First-principles data

[DFT-r2SCAN] wurtzite gallium nitride in P6_3mc, #186: volume = 11.4 Å³ per atom; vs observed: volume = 11.52 Å³/atom (diffraction)
[DFT-PBEsol] TeSe in P1, P1 order with 33% unlike pairs: volume = 27.9 Å³ per atom
[DFT-HSE06] KScZr2O6 in P4/mmm, #123: theoretical band gap = 3.02 eV
[DFT-PBEsol] Li2NiTiS4 in P2/m, #10, +1% axial strain in the [001] direction: longest distance from Li to its first shell of neighbours = 2.967 Å, mean transverse strain = -0.225 %
[DFT-PBEsol] chalcopyrite lithium indium telluride in I-42d, #122, (001) biaxial strain, ε = +4.5%: energy relative to the unstrained cell = 9.328 meV/atom, mean in-plane stress, positive in tension = 0.922 GPa
[DFT-PBEsol] Co3NiGeSi3 in R3, #146, +2.25% shear, axes [11-20] and [1-100]: density of states within about 0.2 eV of the Fermi level = 0.392 states/eV per atom, energy relative to the unstrained cell = 1.919 meV/atom, shear stress = 2.470 GPa
[DFT-r2SCAN] anatase-type ZrO2 in I41/amd, at 3 GPa: theoretical band gap = 4.47 eV; vs observed: ZrO2 (phase not stated) at ambient pressure: band gap = 5.8 eV
[optB88-vdW] PF5 (phosphorus pentafluoride) in P6_3/mmc, #194: volume = 11.6 Å³ per atom
[GFN1-xTB (tight binding)] BN in Fmm2, +2% uniaxial strain along [010], other dimensions held: lowest optical phonon at the zone centre (negative if imaginary) = 636.3 cm⁻¹
[PET-OMat-S (machine-learned potential)] Sc2B2SbP3 in Fmm2, #42 (remark: without LO-TO splitting): highest zone-center phonon = 688 cm⁻¹
[AM05] CaPd2Ge2 in I4/mmm, #139: density of states within about 0.2 eV of the Fermi level = 0.508 states/eV per atom
[PET-OMat-S (machine-learned potential)] RuCo3GeSi3 in R3, #146 (remark: without LO-TO splitting): highest zone-center phonon = 403 cm⁻¹
[DFT-PBEsol] Sc2GaN3 in Cm, #8, constrained to the In2GaN3 lattice: mean distance to the nearest neighbour = 2.051 Å, mean distance from the Sc site to its 4 nearest neighbours = 2.119 Å
[DFT-PBEsol] ScGaN2 in R-3m, #166: lowest optical phonon at the zone centre (negative if imaginary) = 134.9 cm⁻¹, mean electronic relative permittivity = 8.986
[rev-vdW-DF2] Pb2SnI6 in P3m1, +4.5% biaxial strain in the (0001) plane, other dimensions held: mean distance to the nearest neighbour = 3.277 Å, shortest distance from Sn to its first shell of neighbours = 3.255 Å, longest distance from Sn to its first shell of neighbours = 3.255 Å
[Tersoff (force field)] 4H-Ge in P63/mmc, +4.5% biaxial strain in the (0001) plane: energy relative to the unstrained cell = 47.75 meV/atom, mean in-plane stress, positive in tension = 6.922 GPa